ZrO₂ (P4₂/nmc, tetragonal), at 3 GPa; DFT (LDA); V/N: 10.6 A^3/atom [experiment: ZrO2 (P42/nmc) at ambient pressure: volume = 11.13 Å³/atom (diffraction)]
Ge₅SnSiC₅ (Pm, monoclinic), +0.5% uniaxial strain along [010]; MACE-MPA-0 (machine-learned potential); V/N: 14.6 A^3/atom
TiNb (Pmmn); MACE-MPA-0 (machine-learned potential); V/N: 17.7 A^3/atom
rock-salt ZnTe (Fm-3m); DFT-PBE (remark: doubtful); V/N: 23.9 A^3/atom [experiment: ZnTe (F-43m): volume = 28.22 Å³/atom (diffraction)]
RbSr₃AsSe₂ (P4/mmm, tetragonal), -2% biaxial strain in the (001) plane; DFT-PBEsol; V/N: 34.5 A^3/atom
Ta₃Nb₃V₂N₈ (P3m1, trigonal), -2% uniaxial strain along [11-20]; DFT-r2SCAN; V/N: 10.2 A^3/atom
Y₅CoSb₃ (P6₃/mcm, hexagonal); DFT-PBE; V/N: 25.6 A^3/atom
beta-InSe (P6₃/mmc, hexagonal), +0.8% biaxial strain in the (0001) plane; r2SCAN+D4; V/N: 30.3 A^3/atom
InAlPSb (R3m, rhombohedral); PET-OMat-S (machine-learned potential); V/N: 28.2 A^3/atom
HfTa₃C₄ (Pm-3m, cubic), at 7.5 GPa; vdW-DF-cx; V/N: 11.1 A^3/atom
Cd₃Al₂O₆ (R3m, rhombohedral); DFT (LDA); V/N: 12.1 A^3/atom
NaCuSe (P4/nmm, tetragonal), +2% uniaxial strain along [110]; DFT-r2SCAN; V/N: 18.9 A^3/atom [experiment: unstrained NaCuSe (P4/nmm): volume = 19.11 Å³/atom (diffraction)]